triclinic LuMoO3 [P-1, No. 2]; r2SCAN; formation energy -2.78 eV per atom
FeSi-type CrGe; PBEsol; formation energy -0.05 eV per atom
Ag2ZnSb [P-1]; r2SCAN+rVV10; density 8.60 g/cm³; energy above competing phases 31 meV/atom; cohesive energy 2.71 eV/atom; states at Fermi level 0.23 per eV per atom
orthorhombic V2NiH6 [Immm, No. 71]; r2SCAN; bulk modulus 136 GPa
LaMn2B6 [Immm]; r2SCAN; magnetic moment 0.00 μB per atom
monoclinic ZrRu2O7 [C2/c, No. 15]; r2SCAN+rVV10; formation energy -1.83 eV per atom
rhombohedral TiVN2 [R-3m, No. 166], j: 0.3, double counting: following, bands: r2scan, kelvin: 600; r2SCAN+DMFT at 600 K with J = 0.3 eV; magnetic ions' share of the states at the poorer edge of the gap by DMFT, taken as 0 if there is no gap or a wide band sets it 0.00 %
hexagonal ReMnB4 [P-6m2, No. 187]; r2SCAN; magnetic moment 0.00 μB per atom
tetragonal TeO2F2 [I41md, No. 109]; r2SCAN; formation energy -1.51 eV per atom
monoclinic Pd4P(11-1) [Pm, No. 6]; r2SCAN; surface energy 1.39 J/m²
monoclinic LuScCr4Si4 [P21/m, No. 11]; r2SCAN; shear modulus 84 GPa; Young's modulus 197 GPa
monoclinic Mg3GaN3 [Cc, No. 9]; AFQMC on cohesion (against r2SCAN); correction by AFQMC to the cohesive energy -0.01 eV per atom
K2TiSi3O9 [P63/m]; HSE06; formation energy -2.84 eV per atom; vs lab value: formation enthalpy -4395.1 kJ/mol (wadeite, 298 K, drop-solution calorimetry)
orthorhombic TaPt2 [Cmcm, No. 63]; r2SCAN; magnetic moment 0.00 μB per atom
monoclinic Cu8Fe2O7 [C2, No. 5]; r2SCAN+U; bulk modulus 60 GPa
monoclinic Al2MoTe4 [C2/m, No. 12]; r2SCAN+rVV10; formation energy -0.39 eV per atom
Sr3Ca2O5 [R-3m]; r2SCAN; magnetic moment 0.00 μB per atom
monoclinic CaFeVO4 [P21/c, No. 14]; r2SCAN+U; bulk modulus 181 GPa
Fe2O(PO4) [P4122]; r2SCAN+U; largest atomic moment 3.91 μB; magnetisation 0.00 T; lead of parallel spins over the best other order -54 meV per magnetic atom; vs lab value: Fe2O(PO4) (Pnma): ordered moment 4.22 μB (for Fe, the larger of two iron sites, at 12.1 K)
Cu5Se3 [Pmmn]; r2SCAN+rVV10; magnetic moment 0.00 μB per atom
BiSc2F3 [P4mm]; r2SCAN+rVV10; density 4.91 g/cm³; energy above competing phases 96 meV/atom; cohesive energy 5.32 eV/atom; states at Fermi level 0.01 per eV per atom
KLiO2 [P21/m]; r2SCAN; shear modulus 23 GPa; Young's modulus 59 GPa
rhombohedral ZrNb2Fe5 [R3m, No. 160]; r2SCAN; bulk modulus 155 GPa
cubic Fe15Pd(310) [Pm-3m, No. 221]; r2SCAN; surface energy 2.44 J/m²
trigonal V3Ni6ZnGa2 [P-3m1, No. 164]; r2SCAN; density 8.32 g/cm³; energy above competing phases 29 meV/atom; cohesive energy 4.35 eV/atom; states at Fermi level 0.67 per eV per atom
orthorhombic IrO(AsO4) [Pnma, No. 62]; r2SCAN+rVV10; largest atomic moment 0.23 μB; magnetisation 0.00 T; size of the spin polarisation at Fermi level 0.00 %; lead of parallel spins over the best other order -7 meV per magnetic atom
cubic Hf4MnCo3 [Im-3m, No. 229]; r2SCAN+rVV10; largest atomic moment 1.27 μB; magnetisation 0.22 T; size of the spin polarisation at Fermi level 61 %; lead of parallel spins over the best other order 48 meV per magnetic atom
monoclinic Cu2PdGeO5 [P2/m, No. 10]; r2SCAN; density 6.72 g/cm³; energy above competing phases 34 meV/atom; states at Fermi level 0.03 per eV per atom
MgAl2O4 [Imma], no spin; HSE06; formation energy -3.06 eV per atom; vs lab value: MgAl2O4 (spinel, Fd-3m): formation enthalpy -2303.6 kJ/mol (298 K)
tetragonal AgZn2BSe4 [I-42m, No. 121]; r2SCAN+rVV10; density 5.68 g/cm³; cohesive energy 3.43 eV/atom
CuMg2InSe4 [I-42m], light: 638, lifetime: 1, gap: HSE06, bands: semilocal; AMSET (on r2SCAN's bands); mobility of electrons in the cell 381.7 cm²/(V s); mobility of holes in the cell 12.7 cm²/(V s)
trigonal LiCaFeF6 [P-31c, No. 163]; r2SCAN+U; volume 12.3 Å³ per atom